Calculated properties

At the DFT (r2SCAN) level, Ca7MgPt24O48 [No. 65] shows a bulk modulus B_0 of 208 GPa.

According to r²SCAN+rVV10, TiTeSe [No. 11] has a bulk modulus B_0 of 29 GPa.

According to DFT (r2SCAN), AcPt2Al [No. 62] has a bulk modulus B_0 of 109 GPa.

At the DFT (r2SCAN) level, Pr2Pt3 [Cmce] shows a bulk modulus B_0 of 125 GPa.

According to DFT (r2SCAN), Gd3GaN [No. 221] has a bulk modulus B_0 of 88 GPa.

At the r²SCAN+rVV10 level, Hg8Cd3TiTe12 [P1] shows a bulk modulus B_0 of 43 GPa.

At the DFT (r2SCAN) level, Ti6BAs2 [No. 189] shows a bulk modulus B_0 of 156 GPa.

At the DFT (r2SCAN) level, Sc5Al [No. 65] shows a bulk modulus B_0 of 62 GPa.

At the DFT (r2SCAN) level, Ag7PbCr8Zr8S32 [No. 42] shows a bulk modulus B_0 of 76 GPa.

According to DFT (r2SCAN), AgGe2Si21O48 [No. 1] has a bulk modulus B_0 of 39 GPa.

According to r²SCAN+rVV10, NaBiTe2 [No. 166] has a bulk modulus B_0 of 32 GPa.

At the r²SCAN+rVV10 level, SbPS4 [No. 2] shows a bulk modulus B_0 of 16 GPa.

According to r²SCAN+rVV10, In2TeSe4 [No. 87] has a bulk modulus B_0 of 25 GPa.

At the r²SCAN+rVV10 level, TbBiO2Cl2 [No. 99] shows a bulk modulus B_0 of 85 GPa.

According to r²SCAN+rVV10, PtAgBi2 [No. 164] has a bulk modulus B_0 of 86 GPa.

According to r²SCAN+rVV10, tiemannite (HgSe) has a bulk modulus B_0 of 53 GPa. Experiment gives HgSe (F-43m) a bulk modulus of 51.6 GPa (zinc blende, high-pressure elastic constant measurement).